formula & space group & theory & V/N [Å3/atom] & observed \\
\hline
Pd$_2$OCl$_2$ & No. 141 & r2SCAN & 20.0 & - \\
SrCaCdO$_3$ & No. 12 & HSE06 & 14.6 & - \\
BaCuAs & No. 194 & HSE06 & 25.4 & - \\
cubic perovskite CsZnF$_3$ & - & r2SCAN & 15.0 & - \\
LiHfS2 & P-3m1 & r2SCAN+rVV10 & 17.1 & - \\
SbOBr & No. 40 & r2SCAN+D4 & 24.9 & - \\
Na4Pt3 & P4/mmm & PBEsol & 19.8 & - \\
Na5TiNb3O12 & P3 & r2SCAN & 12.1 & - \\
PdB & No. 198 & r2SCAN & 11.5 & - \\
NbPt3 & P21/m & r2SCAN & 15.7 & volume 15.35 Å³/atom (diffraction) \\
AgSe$_2$ & No. 205 & r2SCAN & 23.1 & - \\
KNaNiF$_6$ & No. 216 & r2SCAN+U & 13.2 & - \\